Calculated properties

When Nb3Te4 (P63/m) is measured, a = 10.671, c = 3.647 Å (X-ray powder diffraction). DFT-r2SCAN gives Nb3Te4 in P63/m a lattice constant a of 10.80 Å and a lattice constant c of 3.665 Å.
In the lab, unstrained Te (A8, P3121) shows a = 4.45 Å (293 K). PBE+D3(BJ) gives trigonal Te in P3121 (under +1.2% of biaxial strain in the (0001) plane) a lattice constant a of 4.367 Å and a lattice constant c of 5.945 Å.
DFT-r2SCAN predicts that a Sb dopant on a Nb site (Sb_Nb) (site 4 of 5) in N5Nb5TaZr2 in No. 25 (1 in 10) has a lattice constant a of 4.390 Å, a lattice constant b of 4.576 Å, a lattice constant c of 8.754 Å, a mean distance from the doped site to its 4 nearest neighbours of 2.465 Å and a change in volume per atom of 2.745 %.
DFT-PBE predicts that La substituting for Y (site 3 of 3) in Y3ScO6 in R3 (1 in 9) has a lattice constant a of 5.726 Å, a lattice constant c of 14.96 Å, a mean distance from the doped site to its 6 nearest neighbours of 2.451 Å and a change in volume per atom of 1.222 %.
DFT-PBE gives a Br dopant on a S site (Br_S) in 2H-SZn (under -0.5% of biaxial strain in the (0001) plane, 25% Br) a lattice constant a of 3.827 Å, a lattice constant c of 6.971 Å, a mean distance from the doped site to its 4 nearest neighbours of 2.779 Å and a change in volume per atom of 10.20 %.
DFT-PBEsol predicts that C substituting for N in Ga2NP in R3m (1 in 7) has a lattice constant a of 3.481 Å, a lattice constant c of 17.70 Å, a mean distance from the doped site to its 4 nearest neighbours of 2.025 Å and a change in volume per atom of -0.438 %.
r2SCAN+D3(BJ) gives a Hf dopant on a Zr site (Hf_Zr) in S3SeTiZr in No. 156 (1 in 4) a lattice constant a of 3.575 Å, a lattice constant c of 11.71 Å, a mean distance from the doped site to its 6 nearest neighbours of 2.521 Å and a change in volume per atom of -0.271 %.
Measurements on MoNiP (P-62m) find a = 5.858, c = 3.668 Å (Fe2P type, 298 K, powder X-ray diffraction). DFT-PBEsol gives MoNiP in No. 189 a lattice constant a of 5.793 Å and a lattice constant c of 3.708 Å.
DFT-r2SCAN predicts that ordered Ge0.1Si0.9 in No. 8 has a lattice constant a of 6.678 Å, a lattice constant b of 3.869 Å, a lattice constant c of 15.90 Å, a density of 2.655 g/cm³, a mean distance to the nearest neighbour of 2.357 Å and a mean distance from Ge to its 4 nearest neighbours of 2.384 Å.
DFT-PBE predicts that Cu at a substitutional site (Cu_Ni) in fcc Ni (1 in 27) has a lattice constant a of 3.522 Å, a mean distance from the doped site to its 12 nearest neighbours of 2.500 Å and a change in volume per atom of 0.323 %.
DFT-PBE predicts that GdPdRuSi2 in No. 119 has a lattice constant a of 4.089 Å and a lattice constant c of 10.14 Å.
rev-vdW-DF2 gives Sb substituting for W (site 2 of 2) in W3MoSe8 in P-6m2 (1 in 9) a lattice constant a of 3.355 Å, a lattice constant c of 26.01 Å, a mean distance from the doped site to its 6 nearest neighbours of 2.749 Å and a change in volume per atom of 2.638 %.